ceria (CeO2) [Fm-3m] (at 10 GPa) was studied in DFT-PBEsol, where its lattice parameter a equals 5.314 Å, its D_calc equals 7.617 g cm⁻³, its average nearest-neighbor distance ⟨dNN⟩ equals 2.301 Å, its shortest O–neighbor distance in the first coordination shell equals 2.301 Å, its maximum first-shell bond length around oxygen equals 2.301 Å and its (V − V0)/V0 equals -4.561 %. Experiment gives CeO2 (Fm-3m) at ambient pressure a density of 7.3 g/cm³ (given as specific gravity). Experiment gives CeO2 (fluorite, Fm-3m) at ambient pressure a = 5.411 Å (powder, after six TPR/OSC redox cycles, XRD).

ZnTe (at 3 GPa) was studied in HSE06@PBE, where its calculated band gap equals 2.50 eV. In the lab, ZnTe (sphalerite, F-43m) at ambient pressure shows a band gap of 2.25 eV (at Γ).

Within DFT-PBEsol, NaCl-type CaS (at 1 GPa) is found to have a VRH Poisson's ratio of 0.229, a longitudinal sound velocity vl (polycrystalline) of 6.747 km s⁻¹, a vt (polycrystal) of 4.000 km s⁻¹ and a Debye temperature from elastic constants of 470.8 K.

Within DFT (LDA), ScCuS2 [P3m1] (+1.6% uniaxial strain along [0001]) is found to have a CBM effective mass of 0.61 m_e.

TaNbC2 [P4/mmm] was studied in DFT-PBEsol (remark: without LO-TO splitting), where its highest optical phonon frequency at Γ equals 611 1/cm.

Pt2Al3 [P-3m1] was studied in PW91, where its electronic DOS in a window of about ±0.2 eV centered on the Fermi energy equals 0.177 states/eV per atom.

Within DFT-PBEsol, Sn3PbO8 [Immm] is found to have a Debye temperature from elastic constants of 446.2 K.

Within DFT-r2SCAN, Cu [Fm-3m] (at 3 GPa) is found to have an electron-phonon coupling constant λ of 0.120 and a mean free path of electrons at 300 K of 41.47 nm. In experiments on Cu (Fm-3m) at ambient pressure, the electron–phonon coupling constant is 0.08 (femtosecond pump-probe reflectivity).

NbTaMo2 [Fm-3m] was studied in PET-OMAD-S (machine-learned potential), where its heat of formation equals -0.14 eV atom⁻¹.

Within DFT-PBEsol, GaBNP [P3m1] is found to have a lattice parameter a of 3.179 Å, a unit cell dimension c of 5.352 Å, a D_calc of 4.448 g cm⁻³, an average nearest-neighbor distance ⟨dNN⟩ of 1.773 Å, a shortest P–neighbor distance in the first coordination shell of 1.976 Å and a maximum first-shell bond length around phosphorus of 1.976 Å.

zinc blende BeSe [F-43m] (at 12 GPa) was studied in DFT-PBEsol, where its direction-averaged lattice contribution to the thermal conductivity at 300 K equals 143.4 W/m-K and its isotopically pure lattice thermal conductivity κ_pure at 300 K, averaged over x, y and z equals 267.1 W/m-K.

Ta [Im-3m] (-1.5% biaxial strain in the (001) plane) was studied in optB88-vdW, where its atomic volume equals 18.0 A^3/atom. As measured, unstrained Ta (Im-3m) has a volume of 18.06 Å³/atom (diffraction).

Within PET-OMAD-S (machine-learned potential), VTa3N4 [P-6m2] is found to have a lowest zone-center optical phonon frequency (negative if imaginary) of 95.23 1/cm.

Al2BAs3 [I-4m2] was studied in DFT-PBEsol, where its atomic volume equals 19.6 A^3/atom.

Within DFT-r2SCAN, TaNbP2 [P-6m2] (remark: doubtful) is found to have a bulk resistivity at room temperature of 22.0 μΩ cm.

TaTiC [R3m] was studied in LAK, where its electronic DOS in a window of about ±0.2 eV centered on the Fermi energy equals 0.632 states/eV per atom and its avg. Fermi velocity vF equals 3.905 10⁵ m/s.

rock-salt MgSe [Fm-3m] (+1.5% uniaxial strain along [110]) was studied in PET-MAD-S 1.6 (machine-learned potential), where its atomic volume equals 20.7 A^3/atom.

Within DFT-r2SCAN, cubic Laves phase HfZn2 is found to have a bulk resistivity at room temperature of 55.3 μΩ cm.

Within HSE06@PBE, B1 MgS (+3% uniaxial strain along [001], other dimensions held) is found to have a calculated minimum direct band gap of 4.618 eV.

YCu2In [Fm-3m] (on the lattice of YAg2In) was studied in SCAN, where its calculated band gap equals 0.00 eV.

ScAlGaN3 [P3m1] was studied in PET-OMat-S+D3(BJ) (machine-learned potential), where its K0 equals 230 GPa.

A15 Zr3Au [Pm-3n] was studied in DFT-PBEsol, where its lattice parameter a equals 5.448 Å, its D_calc equals 9.668 g cm⁻³ and its average nearest-neighbor distance ⟨dNN⟩ equals 2.804 Å. In experiments on Zr3Au (Pm-3n), a = 5.482 Å (A15).

Zr2NbCN2 [P-3m1] was studied in DFT-PBEsol, where its lowest zone-center optical phonon frequency (negative if imaginary) equals 142.6 1/cm.

rock salt NaF was studied in DFT-PBEsol, where its calculated band gap equals 6.12 eV. In the lab, it shows a band gap of 11.5 eV.

Within DFT-PBEsol, K4IBr3 [Pm-3m] is found to have a K0 of 14 GPa.

Within PET-OMAD-S (machine-learned potential), Sc2AlN3 [I4/mmm] is found to have an atomic volume of 10.3 A^3/atom.

Within MACE-MPA-0 (machine-learned potential), cristobalite-type BPO4 [I-4] (+1% biaxial strain in the (110) plane) is found to have an atomic volume of 11.3 A^3/atom. Experimentally, unstrained BPO4 (I-4) has a volume of 10.38 Å³/atom (diffraction).

Within BLYP, zinc-blende SiGe [F-43m] (-0.5% biaxial strain in the (001) plane) is found to have an atomic volume of 22.9 A^3/atom.

Within DFT-PBEsol, BaH2 [Fm-3m] (remark: without LO-TO splitting) is found to have a highest optical phonon frequency at Γ of 759 1/cm.

InBPSb [P3m1] was studied in DFT-PBEsol, where its VRH shear modulus G equals 47.48 GPa, its modulus of elasticity (Hill average) equals 118.3 GPa, its elastic tensor component C11 equals 145.1 GPa, its elastic tensor component C12 equals 42.59 GPa and its elastic tensor component C13 equals 29.82 GPa.

Within revTPSS, half-Heusler MgPdSb [F-43m] is found to have an atomic volume of 20.6 A^3/atom.

Within SevenNet-0 (machine-learned potential), TaAgCuAl [P4mm] (remark: doubtful: it relaxed to a cell whose proportions differ from the given one's by over 8%) is found to have a heat of formation of -0.08 eV atom⁻¹.